Debye temperature: calculated and measured

### Mn3Si2Te6 (P-31c)
| source | value | notes |
|---|---|---|
| experiment | 159 K | trigonal, single crystal, calorimetric, heat-pulse relaxation calorimetry |
| r2SCAN+rVV10 | 233 K | calculated |

### LaTe3 (Cmcm)
| source | value | notes |
|---|---|---|
| experiment | 180.4 K | single crystal, calorimetric, relaxation calorimetry |
| experiment | 180 K | from the low-temperature heat capacity, on a single crystal |
| r2SCANh | 180 K | calculated |
| HSE06+D3 | 225 K | calculated |
| PBE0 | 164 K | calculated |
| r2SCAN+D3 | 186 K | calculated |
| r2SCAN | 155 K | calculated |
| vdW-DF2 | 141 K | calculated |
| SCAN | 162 K | calculated |
| PBEsol | 171 K | calculated |

### mackinawite (FeS)
| source | value | notes |
|---|---|---|
| experiment | 257 K | tetragonal anti-PbO type, single crystal, calorimetric, relaxation calorimetry |
| r2SCAN+rVV10 | 294 K | calculated |

### Ni2VAl (Fm-3m)
| source | value | notes |
|---|---|---|
| experiment | 358 K | Heusler |
| r2SCAN | 451 K | calculated |

### LuV2Al20 (Fd-3m)
| source | value | notes |
|---|---|---|
| experiment | 502 K | CeCr2Al20-type cubic, ceramic, calorimetric, heat capacity |
| r2SCAN | 550 K | calculated |

### MoAlB MAB phase (Cmcm)
| source | value | notes |
|---|---|---|
| experiment | 675.7 K | layered orthorhombic MoAlB, ceramic, calorimetric, relaxation calorimetry |
| experiment | 676 K | from the low-temperature heat capacity, on a polycrystal |
| PBEsol | 704.9 K | calculated |
| PET-OMAD-S (machine-learned potential) | 683.1 K | calculated |
| r2SCAN | 716 K | calculated |

### SrPt3P (P4/nmm)
| source | value | notes |
|---|---|---|
| experiment | 190 K | tetragonal distorted antiperovskite (antipolar), ceramic, calorimetric, specific heat in 9 T field |
| r2SCAN | 270 K | calculated |

### alpha-MnTe (P63/mmc)
| source | value | notes |
|---|---|---|
| experiment | 160 K | hexagonal |
| experiment | 166 K | calorimetric, from heat capacity at 80 to 100 K |
| r2SCAN+rVV10 | 238 K | calculated |
| r2SCAN | 230 K | calculated |

### BaB6 (Pm-3m)
| source | value | notes |
|---|---|---|
| experiment | 824 K | - |
| PET-OMat-S (machine-learned potential) | 790.3 K | calculated |
| r2SCAN | 830.6 K | calculated |
| PBE | 804.9 K | calculated |
| PET-OMAD-S (machine-learned potential) | 852.9 K | calculated |
| PBEsol | 814.8 K | calculated |
| MACE-MPA-0 (machine-learned potential) | 782.6 K | calculated |
| HSE06 | 831 K | calculated |
| PET-MAD-S 1.6 (machine-learned potential) | 752 K | calculated |

### VN (Fm-3m)
| source | value | notes |
|---|---|---|
| experiment | 420 K | calorimetric |
| experiment | 527 K | NaCl type, 298 K, diffraction, X-ray Debye-Waller factors |
| PBE | 817.4 K | calculated |
| CHGNet 0.3.0 (machine-learned potential) | 232.8 K | calculated |
| MACE-MPA-0 (machine-learned potential) | 630.8 K | calculated |
| r2SCAN | 858.1 K | calculated |
| LDA | 883.5 K | calculated |
| PBEsol | 852.5 K | calculated |

### CaPd2Ge2 (I4/mmm)
| source | value | notes |
|---|---|---|
| experiment | 259 K | ThCr2Si2-type tetragonal, single crystal, calorimetric, low-temperature heat capacity |
| PBEsol | 258.3 K | calculated |
| r2SCAN | 264 K | calculated |
| PET-OMAD-S (machine-learned potential) | 255.5 K | calculated |

### orthorhombic ZnSb (Pbca)
| source | value | notes |
|---|---|---|
| experiment | 225 K | orthorhombic, 80 K |
| experiment | 248 K | orthorhombic ZnSb, single crystal, calorimetric, heat capacity |
| optB88-vdW | 240 K | calculated |
| PBEsol | 253 K | calculated |
| MS2 | 253 K | calculated |
| PBE0 | 267 K | calculated |
| r2SCAN | 266 K | calculated |
| PBE+D3 | 248 K | calculated |
| HSE06 | 263 K | calculated |
| RPBE | 232 K | calculated |

### α-Mg3Bi2 (P-3m1)
| source | value | notes |
|---|---|---|
| experiment | 175 K | single crystal, calorimetric, T^3 term of low-temperature heat capacity |
| LDA | 181.6 K | calculated |
| PBEsol | 178.9 K | calculated |
| PBEsol+SOC | 167.7 K | calculated |
| SevenNet-l3i5+D3(BJ) (machine-learned potential) | 143.9 K | calculated |
| PET-OMAD-S (machine-learned potential) | 182.8 K | calculated |
| BLYP+D3(BJ) | 202.3 K | calculated |
| r2SCAN | 187.2 K | calculated |
| PBE | 169.1 K | calculated |

### CaIrSi3 (I4mm)
| source | value | notes |
|---|---|---|
| experiment | 314 K | noncentrosymmetric tetragonal, CeIrSi3 structure type, single crystal, calorimetric, specific heat |
| PBEsol | 356.6 K | calculated |
| PET-OMAD-S (machine-learned potential) | 313.9 K | calculated |
| r2SCAN | 360 K | calculated |

### cubic perovskite KNiF3 (Pm-3m)
| source | value | notes |
|---|---|---|
| experiment | 478 K | perovskite, 298 K, from elastic constants, Hill average of measured single-crystal constants, ultrasonic pulse |
| experiment | 479 K | 295 K, from elastic constants, VRH average of room-temperature elastic constants of Rousseau et al. |
| PBE | 442.1 K | calculated |
| SevenNet-0 (machine-learned potential) | 411.9 K | calculated |

### Mo6Ni6C (Fd-3m)
| source | value | notes |
|---|---|---|
| experiment | 504 K | calorimetric, T^3 term of low-temperature specific heat |
| r2SCAN | 526 K | calculated |